Computed values

In experiments on unstrained MgV2O6 (C2/m), the volume is 11.28 Å³/atom (diffraction). According to PBEsol, MgV2O6 (space group C2/m) (+0.8% biaxial strain in the (001) plane) (remark: doubtful: this method may have relaxed the cell to another structure than the given one) has a volume of 13.3 Å³ per atom. Measurements on unstrained Al (Fm-3m) find a plasma energy of 15.3 eV (Drude fit to optical data) and a product of resistivity and mean free path of 7.6 10⁻¹⁶ Ω m² (single crystal, by Fuchs' model, residual resistivity against thickness). According to TM, Al (space group Fm-3m) (+3.38% shear strain between [001] and [110]) has a density of states within about 0.2 eV of the Fermi level of 0.375 states/eV per atom, a mean Fermi velocity of 14.49 10⁵ m/s, a Drude plasma energy (mean over directions) of 12.16 eV, a resistivity times mean free path, ρλ (mean over directions) of 5.274 10⁻¹⁶ Ω m², an energy relative to the unstrained cell of 3.338 meV/atom and a shear stress of 2.300 GPa. At the rVV10 level, Sn2Si3Se6 (space group C2) (remark: doubtful: it includes the strain energy of another functional's geometry) shows a formation energy of -0.13 eV per atom. According to HSE06, RhSbSe (space group P213, cubic) has a formation energy of -0.78 eV per atom. Experimentally, ZrO (Fm-3m) has a volume of 12.33 Å³/atom (diffraction). According to PET-OMat-S (machine-learned potential), ZrO (space group P4/nmm, tetragonal) has a volume of 13.0 Å³ per atom. At the HSEsol level, Sc3RuAg2 (space group P4/mmm, tetragonal) (-1% uniaxial deformation along [001]) shows a lowest optical phonon at the zone centre (negative if imaginary) of 80.46 cm⁻¹. According to HSE03, Si3CSn2 (space group Imm2) has a transverse speed of sound in a polycrystal of 3.389 km/s and an elastic Debye temperature of 409.2 K. At the optB88-vdW level, Ir2SnPb3 (space group Pn-3m, cubic) shows a volume of 24.9 Å³ per atom. According to r2SCAN+rVV10, RhCdIn (space group Imma, orthorhombic) has a formation energy of -0.34 eV per atom. According to r2SCAN, ZnZrPbO5 (space group P-1, triclinic) has a density of 7.150 g/cm³, a mean distance to the nearest neighbour of 2.023 Å, a lattice constant a of 5.453 Å, a lattice constant b of 6.017 Å, a lattice constant c of 7.390 Å and a mean distance from the Zn site to its 6 nearest neighbours of 2.229 Å. At the mBEEF level, AgGeNO (space group Pmc21, orthorhombic) shows a hole mass (harmonic mean over directions) of 0.861 m_e. At the r2SCAN+D3(BJ)-ATM level, Li4HfPtO6 (space group C2, monoclinic) shows a formation energy of -2.27 eV per atom. According to mBEEF, NaBC (space group P-6m2, hexagonal) has a volume of 9.4 Å³ per atom. According to HISS, V6Mo3Al2Zn (space group Immm, orthorhombic) has a theoretical band gap of 0.00 eV. According to r2SCAN, KLuSe2 (space group P-3m1, trigonal) (+2% (10-10) biaxial strain) has a lattice constant c of 7.963 Å, a density of 5.314 g/cm³, a mean distance to the nearest neighbour of 2.965 Å, a shortest distance from K to its first shell of neighbours of 3.379 Å, a longest distance from K to its first shell of neighbours of 3.381 Å and a strain normal to the (10-10) plane of -1.031 %. According to HSE06, Sc3RuLiAg (space group I4/mmm, tetragonal) has a theoretical band gap of 0.00 eV.